Ta2Ru2IrCo3 (space group C2/m), +0.75% isotropic strain within the (001) plane / DFT (PBE) / near-Fermi-level density of states (DOS, window half-width ≈ 0.2 eV) 0.972 states/eV per atom
ordered Mg0.5Zn0.5O (space group R-3m), -2.4% isotropic strain within the (0001) plane / revPBE / calculated minimum direct energy gap 2.795 eV; vs lab value: Mg0.5Zn0.5O (alloy, P63mc): band gap = 4.5 eV (film)
rutile NbO2 / LDA (VWN) / near-Fermi-level density of states (DOS, window half-width ≈ 0.2 eV) 0.496 states/eV per atom
SrSnO3 (space group R-3) / DFT (PBEsol) (remark: without LO-TO splitting) / top zone-centre optical mode 594 cm⁻¹